{"formula": "Mg3Pd6Ag2Au", "sg": "No. 12", "case": "(001) biaxial strain, ε = +1.6%", "xc": "DFT-r2SCAN", "lattice constant a [Å]": 9.590, "lattice constant b [Å]": 5.938, "lattice constant c [Å]": 6.838, "density [g/cm³]": 9.639, "mean distance to the nearest neighbour [Å]": 2.760, "shortest distance from Ag to its first shell of neighbours [Å]": 2.753}
{"formula": "Li3Sb", "sg": "Fm-3m", "xc": "DFT-PBEsol", "lattice constant a [Å]": 6.491, "density [g/cm³]": 3.463, "mean distance to the nearest neighbour [Å]": 2.811, "mean distance from Sb to its 8 nearest neighbours [Å]": 2.811, "lab value": "a = 6.56 Å (β, cubic), density = 3.29 g/cm³ (β)"}
{"formula": "Ag2CO3", "sg": "No. 11", "case": "at 12 GPa", "xc": "DFT-r2SCAN", "lattice constant a [Å]": 2.920, "lattice constant b [Å]": 9.407, "lattice constant c [Å]": 4.738, "density [g/cm³]": 7.047, "mean distance to the nearest neighbour [Å]": 1.595, "shortest distance from O to its first shell of neighbours [Å]": 1.278, "lab value": "Ag2CO3 (P21/m): a = 4.852, b = 9.549, c = 3.254 Å (295 K, synchrotron X-ray powder diffraction, on the paper's own axes); Ag2CO3 (monoclinic, P21/m) at ambient pressure: density = 6.077 g/cm³ (293 K)"}
{"formula": "EuMn2As2", "sg": "P-3m1", "xc": "DFT-PBEsol", "remark": "not the ground state", "lattice constant a [Å]": 3.902, "lattice constant c [Å]": 6.966, "density [g/cm³]": 7.442, "mean distance to the nearest neighbour [Å]": 2.481}
{"formula": "Mg2GaPN4", "sg": "No. 31", "case": "(001) biaxial strain, ε = -0.8%", "xc": "DFT-r2SCAN", "lattice constant a [Å]": 6.095, "lattice constant b [Å]": 5.588, "lattice constant c [Å]": 5.099, "density [g/cm³]": 3.927, "mean distance to the nearest neighbour [Å]": 1.776, "shortest distance from N to its first shell of neighbours [Å]": 1.641}
{"formula": "SrAgSCl", "sg": "No. 129", "case": "[001] axis strained uniaxially by +1.2%", "xc": "DFT-r2SCAN", "lattice constant a [Å]": 4.424, "lattice constant c [Å]": 9.469, "density [g/cm³]": 4.713, "mean distance to the nearest neighbour [Å]": 2.801, "shortest distance from S to its first shell of neighbours [Å]": 2.706, "longest distance from S to its first shell of neighbours [Å]": 2.706}
{"formula": "HfCoNiSi3", "sg": "No. 160", "case": "at 6 GPa", "xc": "DFT-r2SCAN", "lattice constant a [Å]": 3.821, "lattice constant c [Å]": 19.87, "density [g/cm³]": 7.541, "mean distance to the nearest neighbour [Å]": 2.320, "shortest distance from Co to its first shell of neighbours [Å]": 2.302, "longest distance from Co to its first shell of neighbours [Å]": 2.521}
{"formula": "AlGaSb2O8", "sg": "No. 3", "case": "(001) biaxial strain, ε = +1%", "xc": "DFT-r2SCAN", "lattice constant a [Å]": 4.547, "lattice constant b [Å]": 5.560, "lattice constant c [Å]": 4.944, "density [g/cm³]": 6.221, "mean distance to the nearest neighbour [Å]": 1.938, "shortest distance from O to its first shell of neighbours [Å]": 1.889}
{"formula": "Hf2MoSi6", "sg": "No. 21", "xc": "DFT-r2SCAN", "lattice constant a [Å]": 4.801, "lattice constant b [Å]": 8.461, "lattice constant c [Å]": 6.657, "density [g/cm³]": 7.632, "mean distance to the nearest neighbour [Å]": 2.577}
{"formula": "AgAuSe", "sg": "P21/m", "xc": "DFT-HSE06", "lattice constant a [Å]": 4.718, "lattice constant b [Å]": 6.008, "lattice constant c [Å]": 5.889, "density [g/cm³]": 7.859, "mean distance to the nearest neighbour [Å]": 2.509, "mean distance from Se to its 4 nearest neighbours [Å]": 2.528}
{"formula": "CaYPtGa", "sg": "Amm2", "xc": "DFT-r2SCAN", "lattice constant a [Å]": 4.087, "lattice constant b [Å]": 4.025, "lattice constant c [Å]": 11.49, "density [g/cm³]": 6.919, "mean distance to the nearest neighbour [Å]": 2.810}
{"formula": "CaS", "sg": "No. 194", "xc": "DFT-r2SCAN", "lattice constant a [Å]": 3.964, "lattice constant c [Å]": 6.907, "density [g/cm³]": 2.549, "mean distance to the nearest neighbour [Å]": 2.867, "shortest distance from S to its first shell of neighbours [Å]": 2.867, "longest distance from S to its first shell of neighbours [Å]": 2.867, "lab value": "CaS (oldhamite, Fm-3m): density = 2.602 g/cm³ (at STP)"}
{"formula": "ZnSiN2", "sg": "I-42d", "case": "at 2.5 GPa", "xc": "DFT-r2SCAN", "lattice constant a [Å]": 4.427, "lattice constant c [Å]": 8.270, "density [g/cm³]": 4.977, "mean distance to the nearest neighbour [Å]": 1.814, "shortest distance from N to its first shell of neighbours [Å]": 1.741, "longest distance from N to its first shell of neighbours [Å]": 1.741}
{"formula": "NaLiCuPS4", "sg": "I-4", "xc": "DFT-r2SCAN", "lattice constant a [Å]": 6.000, "lattice constant c [Å]": 8.704, "density [g/cm³]": 2.678, "mean distance to the nearest neighbour [Å]": 2.234, "shortest distance from Li to its first shell of neighbours [Å]": 2.469, "longest distance from Li to its first shell of neighbours [Å]": 2.469}
{"formula": "Sc6P3TeSe2", "sg": "No. 12", "xc": "DFT-r2SCAN", "lattice constant a [Å]": 6.641, "lattice constant b [Å]": 11.49, "lattice constant c [Å]": 6.786, "density [g/cm³]": 4.397, "mean distance to the nearest neighbour [Å]": 2.648, "β of the conventional cell [°]": 109.1}
{"formula": "Cd3MgSSe3", "sg": "No. 6", "xc": "DFT-r2SCAN", "lattice constant a [Å]": 6.939, "lattice constant b [Å]": 4.256, "lattice constant c [Å]": 7.385, "density [g/cm³]": 4.801, "mean distance to the nearest neighbour [Å]": 2.571, "β of the conventional cell [°]": 90.18}
{"formula": "BaGa2H2", "sg": "No. 164", "xc": "DFT-PBEsol", "lattice constant a [Å]": 4.483, "lattice constant c [Å]": 4.779, "density [g/cm³]": 5.566, "lab value": "a = 4.529, c = 4.899 Å"}
{"formula": "Cs2ZrBr5I", "sg": "No. 107", "xc": "DFT-HSE06", "lattice constant a [Å]": 8.007, "lattice constant c [Å]": 11.31, "density [g/cm³]": 4.046, "mean distance to the nearest neighbour [Å]": 2.959}
{"formula": "Y6BiO12", "sg": "No. 148", "xc": "DFT-r2SCAN", "lattice constant a [Å]": 9.911, "lattice constant c [Å]": 9.341, "density [g/cm³]": 5.858, "mean distance to the nearest neighbour [Å]": 2.176, "shortest distance from Bi to its first shell of neighbours [Å]": 2.105, "longest distance from Bi to its first shell of neighbours [Å]": 2.105}
{"formula": "TiNi5", "sg": "No. 65", "case": "[001] axis strained uniaxially by -3%", "xc": "DFT-r2SCAN", "lattice constant a [Å]": 3.570, "lattice constant b [Å]": 10.70, "lattice constant c [Å]": 3.455, "density [g/cm³]": 8.589, "mean distance to the nearest neighbour [Å]": 2.463, "shortest distance from Ni to its first shell of neighbours [Å]": 2.453}
{"formula": "RbTlCuAuI4", "sg": "No. 5", "case": "[100] axis strained uniaxially by -1%", "xc": "DFT-HSE06", "lattice constant a [Å]": 12.06, "lattice constant b [Å]": 9.096, "lattice constant c [Å]": 8.452, "density [g/cm³]": 5.162, "mean distance to the nearest neighbour [Å]": 2.788, "shortest distance from Cu to its first shell of neighbours [Å]": 2.465}
{"formula": "AlPS4", "sg": "No. 82", "xc": "DFT-r2SCAN", "lattice constant a [Å]": 5.591, "lattice constant c [Å]": 8.707, "density [g/cm³]": 2.272, "mean distance to the nearest neighbour [Å]": 2.085, "shortest distance from P to its first shell of neighbours [Å]": 2.048, "longest distance from P to its first shell of neighbours [Å]": 2.048}
{"formula": "ZnTiN2", "sg": "No. 122", "case": "(001) biaxial strain, ε = +3%", "xc": "DFT-r2SCAN", "lattice constant a [Å]": 4.720, "lattice constant c [Å]": 8.783, "density [g/cm³]": 4.794, "mean distance to the nearest neighbour [Å]": 1.966, "shortest distance from Ti to its first shell of neighbours [Å]": 1.932, "longest distance from Ti to its first shell of neighbours [Å]": 1.932}
{"formula": "Na2CaSnBr6", "sg": "R3", "xc": "DFT-r2SCAN", "lattice constant a [Å]": 7.417, "lattice constant c [Å]": 20.06, "density [g/cm³]": 3.566, "mean distance to the nearest neighbour [Å]": 2.912}